Simulation summary

Compound; Space group; System; Method; Remark; Result; experiment
ZrHfSe4; P-3m1; ε_biax = +0.75% in the (0001) plane; PBE+D3(BJ); without LO-TO splitting; maximum zone-center phonon frequency (no LO-TO splitting) 254 cm⁻¹; -
hcp Ag; -; -; DFT (PBE); -; V/N 17.9 Å³ per atom; volume 17.81 Å³/atom (diffraction)
FeB-type TiSi; Pnma; -; DFT-LDA; -; density of states within about 0.2 eV of the Fermi energy 0.320 states/eV per atom; -
Sn2GeSiO8; Pmmm; -; DFT (r2SCAN); -; V/N 10.4 Å³ per atom; -
CuAgS; Cmcm; -; MACE-MPA-0+D3(BJ) (machine-learned potential); -; B_0 39 GPa; -
BiTeF; P63mc; -; rVV10; -; E_form -1.17 eV per atom; -
NbAlCSi; R3m; -; revTPSS; -; "density of states within about 0.2 eV of the Fermi energy 0.279 states/eV per atom; mean Fermi speed 5.885 10⁵ m/s"; -
Ga8Se5S3; P3m1; -; PBE+D3(BJ); -; theoretical E_g^dir 0.849 eV; -
Mo2W2Se7Te; Pm; -; HSE03; -; theoretical energy gap 1.17 eV; -
FeBa2TeO6; P4/mmm; P4/mmm-type order, 67% pairs of dissimilar atoms; DFT (PBEsol); -; "density 6.744 g/cm³; average nearest-neighbor distance 2.202 Å"; -
TeSO6; R-3; pressurized to 3 GPa; DFT (PBE); -; V/N 10.0 Å³ per atom; -
mazorite (Ba3P2O8); -; -; PBE0@PBE; -; theoretical E_g^dir 7.909 eV; -
AlTaO4; P-4m2; -; SevenNet-l3i5 (machine-learned potential); -; V/N 10.1 Å³ per atom; AlTaO4 (C2/m): volume 11.73 Å³/atom (diffraction)
Ge3Si3N8; P-6; ε_biax = +1% in the (0001) plane; DFT (PBEsol); -; "lattice parameter a 7.912 Å; length of lattice vector c 2.982 Å; density 4.255 g/cm³; average nearest-neighbor distance 1.774 Å; shortest Ge nearest-neighbour distance 1.827 Å; longest Ge bond length in the first coordination shell 1.867 Å"; -
PbNbCSn; P3m1; pressurized to 1 GPa; PBE+SOC; -; "density of states within about 0.2 eV of the Fermi energy 0.659 states/eV per atom; mean Fermi speed 3.780 10⁵ m/s"; -
SnIn4Ag5; Cm; ε_biax = +2% in the (010) plane; PET-MAD-S 1.6 (machine-learned potential); -; "total energy per atom referenced to zero strain 3.185 meV atom⁻¹; average of the two in-plane principal stresses (tension taken as positive) 1.169 GPa"; -